Fd-3m Bi2Sn2O7(110) on R-3c LaAlO3(11-20)
functional: r2SCAN+rVV10 with HSE06 band edges
remark: this method missed its lab check
valence offset (film less substrate): -0.50 eV
conduction offset (film less substrate): -2.42 eV

Ra2DyCu2CoO7 (Pmmm)
functional: r2SCAN+U shifted to the HSE06 gap
refractive index at 589 nm (along a): 3.09
refractive index at 589 nm (along b): 3.44
refractive index at 589 nm (along c): 2.50

SrLaCrO4 (I4mm)
functional: r2SCAN+SOC
magnetic anisotropy constant: -0.028 MJ/m³
magnetic anisotropy energy: -0.016 meV per magnetic atom

TlFe2AuCl8 (P-1)
functional: r2SCAN+U+rVV10 shifted to the HSE06 gap
computed onset above band gap: 0.05 eV

Fe4Pd5Pt4 (I4/m)
functional: DFT (r2SCAN)
field gradient Vzz (Pt): 4.40 ×10²¹ V/m²
field gradient's asymmetry (Pt): 0.13

AlVTe2O8 (P2_1/c), geometry: r2SCAN-rVV10
functional: G0W0 from PBE
computed least direct gap: 4.47 eV
experimental value: band gap = 2.9 eV (UV-vis diffuse reflectance)

YB6 (Pm-3m)
functional: optB86b-vdW
elastic constant C12: 31.3 GPa
elastic constant C13: 31.3 GPa

SrZnIrO5 (C2/c)
functional: DFT (r2SCAN)
remark: With all its spins parallel, the crystal lies 61 meV per spin above this order in r2SCAN, which is far more than in the model. So its spins don't follow the model, and none of these values can be relied on
Neel temperature: 92 K
mean field temperature: 120 K
Curie Weiss temperature: -89 K
magnon bandwidth: 26 meV
fastest magnon speed: 12 km/s
slowest magnon speed: 8.3 km/s

α-Fe2O3
functional: r2SCAN+SOC
magnetic anisotropy constant: -0.19 MJ/m³
magnetic anisotropy energy: -0.031 meV per magnetic atom
experimental value: magnetic anisotropy constant = -0.007 MJ/m³ (α, canted antiferromagnet)

La3TaO7(001) on a La2Zr2O7(110) substrate
functional: r2SCAN+rVV10
interface dipole: -0.42 eV

Sm2Ti2O5S2 (I4/mmm), H_i center, in the growth limit that most favours this defect
functional: r2SCAN with HSE06 band edges
remark: further charges may be stable
formation energy with Fermi level at valence band top (charge +1): -0.07 eV

IrGa3 (Cmcm), 193Ir Mössbauer effect
functional: DFT (r2SCAN)
quadrupole splitting (Ir): 3.33 mm/s
field gradient Vzz (Ir): 20.4 ×10²¹ V/m²
field gradient's asymmetry (Ir): 0.59

SrGa3(BO3)4 (R32)
functional: DFT (r2SCAN)
rms displacement at 298 K (O, c): 0.094 Å
rms displacement at 298 K (O, perpendicular to c): 0.079 Å

Sr2CaPt2 (P4/mbm)
functional: DFT (r2SCAN)
field gradient Vzz (Pt): -17.9 ×10²¹ V/m²
field gradient's asymmetry (Pt): 0.05

Al5Sb3Te3 (Pmm2)
functional: r2SCAN+SOC
remark: The undoped crystal's own electrons and holes change the coefficient by 10 μV/K or more up to 10¹⁸ per cm³ at 900 K, and the second set's often at heavier doping and lower temperature too. Those values hang on the gap, and on giving electrons and holes the same relaxation time. r2SCAN usually makes a gap too narrow. HSE06 gives these bands a gap of 1.43 eV
undoped Seebeck coefficient (a, 600 K): -34 μV/K

Nb2Fe3Ru (R-3m)
functional: r2SCAN+SOC
magnetic anisotropy constant: -1.97 MJ/m³
magnetic anisotropy energy: -0.35 meV per magnetic atom

Y4MgAu (F-43m)
functional: DFT (r2SCAN)
quadrupole coupling size (Au): 625 MHz
highest NQR line (Au): 312 MHz

HoAu2 (I4/mmm), 197Au Mössbauer spectrum
functional: DFT (r2SCAN)
quadrupole splitting (Au): -1.28 mm/s
field gradient Vzz (Au): -12.1 ×10²¹ V/m²
field gradient's asymmetry (Au): 0.00

FrMnAs (P4/nmm)
functional: DFT (r2SCAN)
Neel temperature: 319 K
fastest magnon speed: 31 km/s

film of BiPO4(0001) on ZnAl2S4(111)
functional: r2SCAN+rVV10 with HSE06 band edges
remark: this method missed its lab check
conduction offset (film less substrate): -0.50 eV

HgCo(SCN)4 (I-4)
functional: DFT (r2SCAN)
rms displacement along one axis at 0 K (Hg): 0.049 Å
rms displacement along one axis at 0 K (Co): 0.055 Å
rms displacement along one axis at 0 K (C): 0.073 Å
rms displacement along one axis at 0 K (N): 0.082 Å
rms displacement along one axis at 0 K (S): 0.070 Å

LaMn2Si (R3m)
functional: r2SCAN+SOC
orbital moments (spins along c, La): -0.008 μB
orbital moments (spins along a, La): -0.002 μB

Zn3TeS2 (Cc)
functional: DFT (r2SCAN)
hole polaron mass: 0.69 m_e

Ta2IrGa3 (P6_3/mmc)
functional: DFT (r2SCAN)
quadrupole coupling size (Ir): 49.6 MHz
highest NQR line (Ir): 24.8 MHz